Simulation summary

formula	space group	case	functional	remark	result	experiment
Al4Pd2Ir	Cmmm	-	PET-OMat-S (machine-learned potential)	-	lowest zone-center optical phonon frequency (negative if imaginary) 106.4 cm-1	-
SnGeSe3	P2_1/c	-	r²SCAN+rVV10	-	mean separation ⟨d⟩ between germanium and its 4 closest neighbors 2.376 Å	-
Cu2LiSi	Fm-3m	-	r²SCAN	-	a-axis length 5.700 Å; density 5.813 g/cm³; mean nearest-neighbour distance 2.468 Å	a = 5.776 Å (diffraction)
TiRhCuSn	F-43m	-	HSE06	-	V/N 15.3 Å3/atom	-
Sc4Ba3O9	R-3	-	RS-DDH	doubtful: the cell's symmetry or starting geometry may have kept it from a lower structure	theoretical band gap 5.56 eV	-
Ga2AlNAs2	Imm2	+0.75% [100] uniaxial strain	GGA-PBEsol	-	V/N 18.0 Å3/atom	-
AlCu2La	R-3m	-	HSE06	-	ΔH_f -0.36 eV atom⁻¹	-
Ca2BaI6	P-31m	-	HSE06+BSE	-	ground-state direct-exciton binding energy 0.699 eV; BSE refractive index at 589 nm 2.102	-
ZnNb	P4/mmm	-	WC	-	D(E) averaged from about 0.2 eV below to about 0.2 eV above E_F 0.471 states/eV per atom; ⟨v_F⟩ 6.136 10⁵ m/s; Drude plasma energy ħω_p averaged over directions 5.929 eV; Drude ħω_p (ab-plane component) 6.813 eV; bare c-axis plasma frequency ω_p,c 3.554 eV; direction-averaged resistivity scaling figure of merit (ρ_0λ) 9.494 10⁻¹⁶ Ω m²	-
Mg2PAs3	Cmc2_1	-	r²SCAN	-	density 3.458 g/cm³; mean nearest-neighbour distance 2.386 Å; a-axis length 12.44 Å; b lattice parameter 7.163 Å; c-axis lattice parameter 6.563 Å; As-site bond distance averaged over the first neighbor shell 2.314 Å	-
AuRb4Cl3	Pm-3m	-	EV93	-	average electronic part of the relative permittivity 2.490; static refractive index n(0) averaged over directions 1.578; optical anisotropy Δn (n_e − n_o) 0.000	-
TiBa2S2Se2	I4/mmm	-	PET-OMat-S (machine-learned potential)	-	C44 16.92 GPa; VRH Poisson's ratio 0.288; polycrystalline longitudinal elastic wave velocity v_l 4.220 km/s; S-wave velocity of the polycrystalline material 2.303 km/s; Debye temperature derived from elastic moduli 253.8 K	-
PdIr2Zr	P4/mmm	in the unit cell of ZrIr2Ni	r²SCAN	-	lowest zone-center optical phonon frequency (negative if imaginary) 142.8 cm-1; ab-plane electron-phonon resistivity at 300 K 7.994 micro-ohm cm; phonon resistivity ρ_ph parallel to c at T = 300 K 9.413 micro-ohm cm; e-ph coupling constant 0.258; average distance an electron travels between collisions at 300 K 12.78 nm	-
CO2	C2	-	DD-PBE0	-	theoretical band gap 12.27 eV	-
Al2ZrSr2BaO9	P-3m1	ε_biax = -0.5% in the (0001) plane	HSE12+SOC	-	theoretical band gap 0.00 eV	-
Ga5PBi3Sb	R3m	-	r²SCAN+SOC	-	V/N 29.0 Å3/atom	-